DFT results

A zirconium substitutional on tantalum (Zr_Ta) in A15 Ta3Au (1 in 24) was studied in DFT (r2SCAN), where its lattice constant a equals 5.222 Å, its mean distance from the doped site to its 14 nearest neighbours equals 3.064 Å and its change in volume per atom equals 0.655 %.
Within DFT (r2SCAN), Sb substituting for Mn in quadruple perovskite CaCu3Mn4O12 (Im-3) (1 in 8) is found to have a lattice constant a of 7.283 Å, a mean distance from the doped site to its 6 nearest neighbours of 1.971 Å and a change in volume per atom of 2.843 %.
Within DFT (r2SCAN), CaRhAl11 (P-1) is found to have a lattice constant a of 5.155 Å, a lattice constant b of 6.860 Å and a lattice constant c of 7.150 Å.
AuBi2Te (R-3m) was studied in DFT (r2SCAN), where its lattice constant a equals 4.351 Å and its lattice constant c equals 21.43 Å.
A zirconium substitutional on titanium (Zr_Ti) (site 2 of 3) in tetragonal Ti5MoCo4 (P4/mmm, tetragonal) (1 in 20) was studied in DFT (r2SCAN), where its lattice constant a equals 3.042 Å, its lattice constant c equals 14.70 Å, its mean distance from the doped site to its 14 nearest neighbours equals 2.803 Å and its change in volume per atom equals 1.119 %.
Within DFT (r2SCAN), Ga3AlSb4 (C2221) is found to have a lattice constant a of 12.30 Å, a lattice constant b of 12.30 Å and a lattice constant c of 6.131 Å.
Within DFT (r2SCAN), a carbon substitutional on nitrogen (C_N) in orthorhombic Zr3GeN (Cmcm, orthorhombic) (1 in 6) is found to have a lattice constant a of 3.498 Å, a lattice constant b of 11.20 Å, a lattice constant c of 8.676 Å, a mean distance from the doped site to its 6 nearest neighbours of 2.309 Å and a change in volume per atom of 0.595 %.
Within DFT (r2SCAN), a magnesium substitutional on sodium (Mg_Na) in monoclinic Na2CS3 (C2/c, monoclinic) (1 in 12) is found to have a lattice constant a of 9.968 Å, a lattice constant b of 6.235 Å, a lattice constant c of 8.551 Å, a mean distance from the doped site to its 8 nearest neighbours of 2.737 Å and a change in volume per atom of -1.778 %.
Within DFT (r2SCAN), an aluminum substitutional on silicon (Al_Si) (site 5 of 5) in tetragonal TiW4Si10 (I4/mmm, tetragonal) (10% Al) is found to have a lattice constant a of 3.201 Å, a lattice constant c of 40.16 Å, a mean distance from the doped site to its 10 nearest neighbours of 2.736 Å and a change in volume per atom of 1.570 %.
Y3CuZn2 (P4/mmm) was studied in DFT (r2SCAN) (remark: doubtful: the k-mesh, or the interpolation on it, may be too coarse), where its lattice constant a equals 3.526 Å and its lattice constant c equals 10.62 Å.
Within hybrid DFT (HSE06), cubic Sc5AgS8 (F-43m, cubic) is found to have a lattice constant a of 10.74 Å, a density of 3.160 g/cm³, a mean distance to the nearest neighbour of 2.501 Å and a mean distance from S to its 4 nearest neighbours of 2.567 Å.
Lu4B3C4 (P2/m) was studied in DFT (PBEsol), where its lattice constant a equals 3.362 Å, its lattice constant b equals 3.443 Å and its lattice constant c equals 11.67 Å.
Within DFT (r2SCAN), triclinic Y3Ag3Al7Ge (P1, triclinic) (far pair) is found to have a lattice constant a of 8.263 Å, a lattice constant b of 8.340 Å, a lattice constant c of 8.698 Å and a shortest distance between the two Ge atoms of 4.456 Å.
Within DFT (r2SCAN), tetragonal Ti2Mn2Ir2ZnAl (P-4m2, tetragonal) (remark: doubtful) is found to have a lattice constant a of 4.292 Å and a lattice constant c of 6.230 Å.
trigonal CrHfCN (P3m1, trigonal) was studied in DFT (r2SCAN), where its lattice constant a equals 3.166 Å and its lattice constant c equals 14.85 Å.
A mercury substitutional on aluminum (Hg_Al) (site 2 of 3) in orthorhombic Ti2Cu3Al3 (Pmmm, orthorhombic) (1 in 12) was studied in DFT (r2SCAN), where its lattice constant a equals 3.841 Å, its lattice constant b equals 3.934 Å, its lattice constant c equals 7.581 Å, its mean distance from the doped site to its 12 nearest neighbours equals 2.797 Å and its change in volume per atom equals 1.488 %.
Sc2Hf2N3 (C2/m) was studied in DFT (r2SCAN), where its lattice constant a equals 10.66 Å, its lattice constant b equals 3.199 Å, its lattice constant c equals 5.525 Å, its density equals 8.770 g/cm³, its mean distance to the nearest neighbour equals 2.205 Å and its β of the conventional cell equals 100.7 °.
A lutetium substitutional on hafnium (Lu_Hf) (8-fold site) in hexagonal Hf5Si3 (P6_3/mcm, hexagonal) (1 in 20) was studied in DFT (r2SCAN), where its lattice constant a equals 7.874 Å, its lattice constant c equals 5.501 Å, its mean distance from the doped site to its 8 nearest neighbours equals 2.810 Å and its change in volume per atom equals 0.704 %.
Within DFT (r2SCAN), a silver substitutional on iron (Ag_Fe) (site 1 of 6) in tetragonal Fe6CoNi3 (P4mm, tetragonal) (8.33% Ag) is found to have a lattice constant a of 2.649 Å, a lattice constant c of 16.79 Å, a mean distance from the doped site to its 12 nearest neighbours of 2.639 Å and a change in volume per atom of 3.600 %.
Measurements on MoCo3 (P63/mmc) find a = 5.13, c = 4.119 Å (κ, MgCd3 type). Within DFT (r2SCAN), D019 MoCo3 (P63/mmc) is found to have a lattice constant a of 5.048 Å and a lattice constant c of 4.113 Å.
Experiment gives TaCo3 (Pm-3m) a = 3.67 Å (diffraction). Within DFT (r2SCAN), L12 TaCo3 (Pm-3m) is found to have a lattice constant a of 3.600 Å.
A rhodium substitutional on tantalum (Rh_Ta) in trigonal TaB2 (P-3m1, trigonal) (1 in 18) was studied in DFT (r2SCAN), where its lattice constant a equals 3.094 Å, its lattice constant c equals 3.308 Å, its mean distance from the doped site to its 12 nearest neighbours equals 2.464 Å and its change in volume per atom equals 0.412 %.
monoclinic MoPO4F (C2/c, monoclinic) was studied in DFT (PBEsol) (remark: doubtful: the cells may be in different spin or electronic states, so their differences needn't come from the stated change), where its lattice constant a equals 7.418 Å, its lattice constant b equals 7.409 Å, its lattice constant c equals 7.468 Å and its β of the conventional cell equals 118.2 °.
Within DFT (r2SCAN), cubic AgAl7 (Fm-3m, cubic) is found to have a lattice constant a of 8.019 Å.
A cobalt substitutional on vanadium (Co_V) in tetragonal spinel MnV2O4 (I4_1/amd, tetragonal) (1 in 8) was studied in DFT (r2SCAN) (remark: not the ground state), where its lattice constant a equals 6.034 Å, its lattice constant c equals 8.423 Å, its mean distance from the doped site to its 6 nearest neighbours equals 2.100 Å and its change in volume per atom equals 0.252 %.
Within DFT (r2SCAN), hexagonal Ti5Sb3 (P6_3/mcm, hexagonal) is found to have a lattice constant a of 8.043 Å and a lattice constant c of 5.422 Å.
A cadmium substitutional on magnesium (Cd_Mg) in cubic Mg6Si2N (Fm-3m, cubic) (1 in 48) was studied in DFT (r2SCAN), where its lattice constant a equals 8.468 Å, its mean distance from the doped site to its nearest neighbour equals 2.366 Å and its change in volume per atom equals 0.231 %.
Within DFT (r2SCAN), Pt6ZnSb (P4/mmm) is found to have a lattice constant a of 3.965 Å and a lattice constant c of 7.959 Å.
orthorhombic HfZrSn (Pnma, orthorhombic) was studied in DFT (r2SCAN), where its lattice constant a equals 5.940 Å, its lattice constant b equals 4.843 Å and its lattice constant c equals 9.138 Å.
monoclinic Hg7ZnAsTe7 (Cm, monoclinic) (far pair) was studied in DFT (r2SCAN), where its lattice constant a equals 15.81 Å, its lattice constant b equals 9.057 Å, its lattice constant c equals 15.82 Å and its shortest distance between the two As atoms equals 7.604 Å.
Within DFT (PBEsol), monoclinic SiO2 (P2_1, monoclinic) is found to have a lattice constant a of 4.995 Å, a lattice constant b of 8.334 Å and a lattice constant c of 5.073 Å.
Within DFT (r2SCAN), Si substituting for Bi in CaAuBi (Cmc21) (1 in 8) is found to have a lattice constant a of 4.725 Å, a lattice constant b of 8.191 Å, a lattice constant c of 7.988 Å, a mean distance from the doped site to its 10 nearest neighbours of 3.006 Å and a change in volume per atom of -1.643 %.